Simulation summary

[r²SCAN] Na4MgCr3O12 (Cc): ρ = 2.96 g cm⁻³, energy above the convex hull of competing phases = -3 meV atom⁻¹, cohesive energy of the solid = 4.66 eV atom⁻¹
[vdW-DF2] gamma-glycine (C2H5O2N): mean atomic volume = 8 Å³/atom; vs experiment: volume = 7.80 Å³/atom (173 K, diffraction)
[GGA-PBEsol] Ca1 Ga1 Si1 (P-6m2, #187), wavelength: 555, thickness: 10: b* value = 5, chroma = 8, total solar absorptance of a smooth, flat surface = 51 %, daylight transmittance at a film thickness of 10 nm = 23 %, spectral width of the hyperbolic region = 0.12 eV, difference in reflectivity between polarization directions at a wavelength of 555 nm = 9 points
[GGA-PBEsol] Er1 O6 Sc3 (Cc, #9): formation energy per atom = -3.6 eV atom⁻¹